1. GaAl2Sb2As [P3m1, no. 156], +3% equibiaxial strain in (10-10), other strain components zero: DFT (PBE) (remark: without LO-TO splitting) highest phonon wavenumber at q = 0 (without LO–TO splitting) 315 cm^-1
2. CdHgZn2S4 [P3m1, no. 156], +2% equibiaxial strain in (10-10), other strain components zero: SevenNet-l3i5+D3(BJ) (machine-learned potential) (remark: without LO-TO splitting) highest phonon wavenumber at q = 0 (without LO–TO splitting) 307 cm^-1
3. Cd5ZnS5Se [P2, no. 3], uniaxial strain ε = -1.5% along [001]: Stillinger-Weber (force field) energy relative to the unstrained structure 1.471 meV atom⁻¹, applied uniaxial stress (σ > 0 for tension) -1.275 GPa
4. CuCo2O2S2 [Imma, no. 74], +1% [001] uniaxial strain, lateral dimensions fixed: DFT (PBEsol) energy relative to the unstrained structure 0.660 meV atom⁻¹, applied uniaxial stress (σ > 0 for tension) 2.040 GPa
5. Mn3Ge [Pm-3m, no. 221], at the lattice parameters of Ni3Ge: DFT (PBE) N(E) within ~0.2 eV of EF 1.050 states/eV per atom, mean Fermi velocity ⟨vF⟩ 1.958 10⁵ m/s, spin polarisation in the vicinity of the Fermi level 61.76 %, maximum local spin moment 1.683 μB, ħω_p (directional average) 3.528 eV, product of resistivity and electron mean free path, averaged over directions 10.18 10⁻¹⁶ Ω m² [lab value: unstrained Mn3Ge (D0_19, P63/mmc): ordered moment = 2.4 μB (for Mn, 77 K, composition Mn3.4Ge)]
6. Co4NiSi10 [Immm, no. 71], P = 2 GPa: SevenNet-0 (machine-learned potential) volume 12.8 Å3/atom
7. Y2HfNbO7 [Cm, no. 8]: DFT (PBE) volume 13.8 Å3/atom
8. GeSi9C2 [P3m1], +2.25% biaxial strain in the (0001) plane: r2SCAN meta-GGA N(E) within ~0.4 eV of EF 0.062 states/eV per atom
9. perovskite KNiF3 [Pm-3m]: r2SCAN meta-GGA (remark: doubtful) volume 12.4 Å3/atom
10. NaBiHf2O6 [P4mm, no. 99]: DFT (PBE) (remark: doubtful) hole eff. mass (directional harmonic avg.) 1.878 m0
11. monoclinic nickel tungsten oxide, +0.75% biaxial strain parallel to (001): PW91 total magnetic moment per atom 0.33 Bohr magnetons per atom
12. InGaAl2N4 [P3m1, no. 156], +1% biaxial strain parallel to (11-20): DFT (PBEsol) electron band mass 0.21 m0
13. TaNbN2 [P3m1, no. 156], uniaxial strain ε = +1% along [11-20]: rSCAN N(E) within ~0.4 eV of EF 0.170 states/eV per atom, energy relative to the unstrained structure 1.672 meV atom⁻¹, applied uniaxial stress (σ > 0 for tension) 5.291 GPa
14. NbWSi4 [C2/m, no. 12]: DFT (PBEsol) volume 13.9 Å3/atom
15. MoReC2Se2 [P2/m]: SevenNet-0 (machine-learned potential) (remark: doubtful: it relaxed to a cell whose proportions differ from the given one's by over 8%) B0 153 GPa
16. wolframite-type scandium orthotantalate: SCAN (remark: doubtful: it includes the strain energy of another functional's geometry) formation energy -3.52 eV per atom
17. Mg4SnSiO8 [F-43m], -1.5% biaxial strain in the (001) plane: DFT (PBE) (remark: doubtful) hole eff. mass (directional harmonic avg.) 3.078 m0
18. Fe2CoPd [P4/mmm, no. 123], -3.6% biaxial strain parallel to (001): DFT (PBE) volume 12.4 Å3/atom
19. zirconium titanate [P2_12_12, no. 18]: MS2 electron band mass 4.30 m0
20. PbSnO2Te [I4mm, no. 107]: PBE+D3(BJ) N(E) within ~0.2 eV of EF 0.360 states/eV per atom
21. SnCO4 [P4/nbm, no. 125]: DFT (PBE) length of lattice vector a 5.118 Å, c lattice constant 4.033 Å, density ρ 6.120 g/cm3, mean nearest-neighbour (NN) spacing 1.559 Å
22. SnGe5S3Se3, sheet: PBE+SOC (remark: doubtful: the k-points may have missed a band edge, or a crossing of bands) CBM depth below vacuum 3.29 eV
23. AgCuAl2 [R3m]: EAM (force field) (remark: doubtful: it relaxed to a cell whose proportions differ from the given one's by over 8%) volume 15.7 Å3/atom
24. ReMn2Cu3Al6 [C2/m, no. 12], uniaxial strain ε = +1.5% along [001]: DFT (PBE) total magnetic moment per atom 0.44 Bohr magnetons per atom
25. B1 caesium chloride, P = 6 GPa: HSE06@PBE theoretical energy gap 5.94 eV [lab value: CsCl (Pm-3m) at ambient pressure: band gap = 8.3 eV]
26. Al3Cu [Pm-3m, no. 221]: WC volume 14.8 Å3/atom
27. ilmenite-type ZnTiO3 [R-3], +1.2% biaxial strain in the (11-20) plane: MACE-MPA-0 (machine-learned potential) volume 10.9 Å3/atom
28. alpha-plumbous oxide, -1.5% biaxial strain parallel to (001): DFT-LDA (remark: without LO-TO splitting) highest phonon wavenumber at q = 0 (without LO–TO splitting) 457 cm^-1
29. Ir2PtCuAl4 [Pm, no. 6], uniaxial strain ε = +2% along [100]: DFT (PBE) longest Cu bond length in the first coordination shell 2.909 Å, average strain perpendicular to the loading direction -0.765 %
30. Ru5Co4Ni [P4/mmm, no. 123], at the lattice parameters of Fe5Co4Ni: DFT (PBEsol) mean nearest-neighbour (NN) spacing 2.423 Å, ⟨dNN⟩ (Ru site, 8-fold coordination) 2.425 Å
31. TaHfCN [P3m1, no. 156]: DFT-LDA volume 11.3 Å3/atom
32. Cd4ZnTe5 [Imm2], -1% biaxial strain in the (001) plane: HSE06@PBE theoretical minimum direct energy gap 1.427 eV [lab value: Cd0.8Zn0.2Te (alloy, F-43m): optical gap = 1.57 eV (300 K, transmission cut-on energy, optical transmission)]